crystal  space group  case  method  volume per atom [Å³/atom]  measured
Sc<sub>3</sub>VP<sub>4</sub>  P3m1  -  HISS  17.6  -
zinc-blende GaN  F-43m  -2.4% biaxial strain in the (001) plane  DFT-PBEsol  11.1  unstrained GaN (P63mc): volume 11.52 Å³/atom (diffraction)
fcc Ca  Fm-3m  -1.5% uniaxial strain along [111]  DFT (r2SCAN)  42.7  unstrained Ca (Fm-3m): volume 43.63 Å³/atom (299 K, diffraction)
tetragonal BaPbO<sub>3</sub>  -  -2% biaxial strain in the (100) plane  DFT-PBEsol  15.3  unstrained BaPbO3 (C2/m): volume 15.47 Å³/atom (diffraction)
B<sub>3</sub>N<sub>2</sub>P  I-4m2  at 10 GPa  PET-OMat-S (machine-learned potential)  7.4  -
Tl<sub>4</sub>InBr<sub>3</sub>I<sub>2</sub>  C2/m  -  DFT-PBEsol  37.3  -
Pb<sub>4</sub>MgSe<sub>2</sub>Te<sub>3</sub>  R3m  -  DFT (r2SCAN)  30.9  -
CoPt2Ni  P2/m  -  hybrid DFT (HSE06)  13.7  -
CsLiSeO<sub>4</sub>  F-43m  -  DFT-PBEsol  19.4  -
YAg2Al  P63/mmc  -  PET-OMat-S (machine-learned potential)  20.9  -
TiRu<sub>2</sub>  Fd-3m  -  DFT (r2SCAN)  15.1  -
Al<sub>4</sub>SiGe<sub>3</sub>P<sub>4</sub>  Cm  +1% biaxial strain in the (001) plane  DFT-PBEsol  21.4  -
ordered Mg<sub>0.75</sub>Cd<sub>0.25</sub>  Pm-3m  -  r2SCAN+rVV10+SOC  21.4  -
CN  Pnnm  +1% uniaxial strain along [010]  B3LYP  6.2  -
PdAu<sub>2</sub>In  P4/mmm  -  LAK  19.0  -
Ta<sub>3</sub>NbN<sub>4</sub>O<sub>4</sub>  Cm  -  DFT-PBEsol  13.4  -
ordered Ge<sub>0.75</sub>Si<sub>0.25</sub>  Pmma  -  DFT-PBEsol  22.0  -
B20-type MnGe  -  at 5 GPa  DFT (r2SCAN)  13.1  -
Pb2HfTiSe6  P-1  -  hybrid DFT (HSE06)  28.2  -
Y<sub>2</sub>In<sub>2</sub>AlN<sub>5</sub>  R-3m  -  r2SCAN+rVV10  12.5  -
TiRu  P4/mmm  -  SOGGA  14.0  TiRu (Pm-3m): volume 14.47 Å³/atom (diffraction)
ZrTi2S2Se4  P3m1  -  rVV10  22.7  -
In<sub>3</sub>C<sub>2</sub>  R-3m  -  hybrid DFT (HSE06)  16.2  -
Y<sub>2</sub>PtP  Amm2  -  SCAN  21.4  -
tetragonal LaVO4  I41/amd  -  DFT (LDA)  14.5  LaVO4 (P21/c): volume 13.91 Å³/atom (diffraction)
CsBrF6  R-3m  -  rMS-RPBEl  22.9  CsBrF6 (R-3): volume 17.48 Å³/atom (diffraction)
BSi<sub>2</sub>As  I-42d  -  DFT-PBEsol  16.2  -
IrPt  Pm-3m  -  MACE-MPA-0 (machine-learned potential)  15.6  -
VW<sub>3</sub>CN<sub>3</sub>  Amm2  -  optPBE-vdW  10.1  -
Rb<sub>2</sub>ThAu<sub>2</sub>Se<sub>4</sub>  C2/m  -  DFT (r2SCAN)  29.8  -
In<sub>5</sub>NP<sub>2</sub>As<sub>2</sub>  R3m  at 3 GPa  DFT-PBEsol  23.4  -
Hf<sub>2</sub>ZrGa<sub>3</sub>  Cmmm  -  HISS  18.3  -